PBE gives a two-dimensional (2D) nanosheet of GeSb<sub>2</sub>Te<sub>4</sub> a length of lattice vector a of 4.295 angstrom, a nearest-neighbor distance averaged over all atoms of 3.007 angstrom, a distance between the outermost atomic planes of 10.87 angstrom, a smallest first-neighbour distance of germanium of 3.008 angstrom and a distance from Ge to its farthest first-shell neighbor of 3.008 angstrom.
PBEsol predicts that AgLaNCl (R3m) (+1% biaxial strain in the (0001) plane) has a length of lattice vector a of 3.867 angstrom, a c lattice constant of 18.47 angstrom, a mass per unit volume of 6.169 g/cc, a nearest-neighbor distance averaged over all atoms of 2.593 angstrom, a smallest first-neighbour distance of chlorine of 3.010 angstrom and a distance from Cl to its farthest first-shell neighbor of 3.023 angstrom.
r2SCAN gives In<sub>3</sub>Ga<sub>2</sub>Al<sub>3</sub>P<sub>8</sub> (Cm) (+0.75% biaxial strain in the (001) plane) a length of lattice vector a of 26.25 angstrom, a cell length b of 4.004 angstrom, a c lattice constant of 6.868 angstrom, a mass per unit volume of 3.753 g/cc, a nearest-neighbor distance averaged over all atoms of 2.400 angstrom and a smallest first-neighbour distance of aluminum of 2.354 angstrom.
r2SCAN gives HfTi<sub>3</sub>N<sub>4</sub> (C2/m) (-1% biaxial strain in the (100) plane) a length of lattice vector a of 10.16 angstrom, a cell length b of 3.026 angstrom, a c lattice constant of 5.257 angstrom, a mass per unit volume of 7.879 g/cc, a nearest-neighbor distance averaged over all atoms of 2.111 angstrom and a smallest first-neighbour distance of nitrogen of 2.082 angstrom.
PBE+U gives Li<sub>3</sub>Ag<sub>2</sub>MnF<sub>8</sub> (Cm) a length of lattice vector a of 11.49 angstrom, a cell length b of 5.854 angstrom, a c lattice constant of 6.811 angstrom and a lattice angle β of the conventional cell of 125.7 °.
PBEsol gives NaScO<sub>2</sub> (I4<sub>1</sub>/amd) (at 4.5 GPa) a length of lattice vector a of 4.349 angstrom, a c lattice constant of 9.188 angstrom, a mass per unit volume of 3.820 g/cc, a nearest-neighbor distance averaged over all atoms of 2.101 angstrom, a smallest first-neighbour distance of oxygen of 2.072 angstrom and a distance from O to its farthest first-shell neighbor of 2.186 angstrom.
PBE predicts that MnFe<sub>4</sub>Co<sub>2</sub> (Fmm2) (+1.6% biaxial strain in the (001) plane) has a length of lattice vector a of 2.862 angstrom, a cell length b of 4.090 angstrom, a c lattice constant of 27.80 angstrom, a mass per unit volume of 8.087 g/cc, a nearest-neighbor distance averaged over all atoms of 2.443 angstrom and a smallest first-neighbour distance of iron of 2.432 angstrom.
PBEsol gives Na<sub>3</sub>TaS<sub>4</sub> (P-43m) a length of lattice vector a of 6.868 angstrom, a mass per unit volume of 1.938 g/cc and a nearest-neighbor distance averaged over all atoms of 2.480 angstrom.
PBEsol predicts that antiperovskite Li<sub>3</sub>OCl (+2.25% biaxial strain in the (111) plane) has a length of lattice vector a of 3.888 angstrom, a mass per unit volume of 2.043 g/cc, a nearest-neighbor distance averaged over all atoms of 2.099 angstrom, a smallest first-neighbour distance of oxygen of 1.944 angstrom, a distance from O to its farthest first-shell neighbor of 1.944 angstrom and a strain along the (111) plane normal of -0.879 %. Experimentally, unstrained Li3OCl (antiperovskite, Pm-3m) has a = 3.91 Å.
PBEsol predicts that Sn<sub>3</sub>P<sub>4</sub> (I-43d) (at 20 GPa) has a length of lattice vector a of 7.745 angstrom, a mass per unit volume of 6.863 g/cc, a nearest-neighbor distance averaged over all atoms of 2.597 angstrom and an average distance from the P site to its 3 nearest neighbors of 2.597 angstrom.
r2SCAN predicts that galena (PbS) (Fm-3m) has a length of lattice vector a of 5.975 angstrom, a mass per unit volume of 7.452 g/cc and a nearest-neighbor distance averaged over all atoms of 2.987 angstrom. In the lab, it shows a = 5.94 Å (295 K, synchrotron X-ray powder diffraction) and a density of 7.6 g/cm³ (rock salt, 300 K).
PBEsol gives TaW<sub>3</sub>C<sub>2</sub> (P6<sub>3</sub>/mmc) (at 12 GPa) a length of lattice vector a of 2.967 angstrom, a c lattice constant of 19.33 angstrom, a mass per unit volume of 17.05 g/cc, a nearest-neighbor distance averaged over all atoms of 2.229 angstrom, a smallest first-neighbour distance of carbon of 2.077 angstrom and a distance from C to its farthest first-shell neighbor of 2.152 angstrom.